Simulation summary

Q: What does DFT (PBEsol) give for MAX-phase Zr2InN (ε_[0001] = +1%, uniaxial)?
A: The average volume per atom is 17.1 Å^3/atom.

Task: estimate the DFT (PBEsol) result for BaSbH [P1] (-3% biaxial strain parallel to (010)) (remark: doubtful).
Answer: strain energy per atom 8.803 meV/atom

Task: estimate the DD-PBE0 result for ScAu3O6 [P-1].
Answer: calculated VBM–CBM gap 2.16 eV

Q: What does PET-OMat-S (machine-learned potential) give for NbRu2Pt [P4/mmm] (remark: without LO-TO splitting)?
A: The top zone-centre optical mode is 194 cm^-1.

Q: What does DD-RSH-CAM give for C7H5Br2NO2 [P-1] (at p = 3 GPa)?
A: The calculated VBM–CBM gap is 4.71 eV.

Task: estimate the GFN1-xTB (tight binding) result for TaRu7 [Fm-3m].
Answer: average volume per atom 14.1 Å^3/atom

Q: What does DFT (PBEsol) give for Ga4In3P5As2 [R3m] (+3% biaxial strain in (0001), no Poisson relaxation)?
A: The strain energy per atom is 19.86 meV/atom and the average in-plane normal stress (+ tensile, − compressive) is 4.397 GPa.

Task: estimate the GFN1-xTB (tight binding) result for In6NP4As [P3m1].
Answer: VRH shear modulus G 17.94 GPa, VRH Young's modulus 49.15 GPa, single-crystal elastic constant C11 97.00 GPa, single-crystal elastic constant C12 47.89 GPa, single-crystal elastic constant C13 42.61 GPa and single-crystal elastic constant C33 104.5 GPa

Q: What does r2SCAN meta-GGA give for ScInPbBr6 [P312]?
A: The Debye temperature from elastic wave velocities is 104.0 K.

Q: What does OFR2 give for CrPt5P [P4/mmm] (remark: doubtful: it includes the strain energy of another functional's geometry)?
A: The enthalpy of formation is -0.34 eV per atom.

Q: What does HSE06 hybrid DFT give for HgZn3S2Se2 [Pmm2]?
A: The calculated density is 5.601 g/cm³, the average distance from each atom to its closest neighbor is 2.428 angstrom, the lattice parameter along the a axis is 3.996 angstrom, the lattice constant b is 4.017 angstrom, the lattice constant c is 11.43 angstrom and the average nearest-neighbor distance at the 4-coordinate Hg site is 2.595 angstrom.

Task: estimate the r2SCAN meta-GGA result for Pb3SeTe2 [I4/mmm] (at p = 3 GPa).
Answer: average volume per atom 31.2 Å^3/atom

Task: estimate the r2SCAN meta-GGA result for SnS [P2_1/m] (-1.5% biaxial strain parallel to (010)).
Answer: average volume per atom 24.6 Å^3/atom
As measured, unstrained SnS (Pnma) has a volume of 24.19 Å³/atom (diffraction).

Q: What does DFT (PBEsol) give for Ga2Al4As3Sb3 [P3m1]?
A: The frequency of the lowest Γ-point optical mode (negative values denote imaginary frequencies) is 32.97 cm^-1.

Task: estimate the DFT (PBEsol) result for Ru4Co5Ni [P-6m2].
Answer: average volume per atom 11.8 Å^3/atom

Task: estimate the rSCAN result for MoCuAl2 [P4/mmm] (-1.2% biaxial strain parallel to (100)).
Answer: average volume per atom 13.8 Å^3/atom

Task: estimate the optB88-vdW result for TiPdAl [P63/mmc].
Answer: enthalpy of formation -0.69 eV per atom

Q: What does DFT-LDA give for TiRuAl2 [F-43m]?
A: The m_e* is 0.41 m_0.

Task: estimate the r2SCAN meta-GGA result for Cu4ZnSn [C2/m].
Answer: lattice parameter along the a axis 8.674 angstrom, lattice constant b 3.399 angstrom, lattice constant c 5.895 angstrom, calculated density 8.870 g/cm³, average distance from each atom to its closest neighbor 2.560 angstrom and angle between the a and c axes of the conventional cell 109.2 degrees

Q: What does MACE-MPA-0 (machine-learned potential) give for FePdS2 [P-6m2]?
A: The enthalpy of formation is -0.26 eV per atom.

Q: What does DD-r2SCANH give for C10Br8 [P21/c]?
A: The calculated VBM–CBM gap is 3.71 eV.

Q: What does HSE06 hybrid DFT give for Al2Ge3 [Fmmm]?
A: The enthalpy of formation is 0.28 eV per atom.

Task: estimate the AM05 result for wurtzite ZnTe.
Answer: m_e* 0.09 m_0
In experiments on ZnTe (cubic, F-43m), the electron mass is 0.122 m_e.

Task: estimate the RPA@r2SCAN result for PtCu2Al3 [P-3m1].
Answer: enthalpy of formation -0.50 eV per atom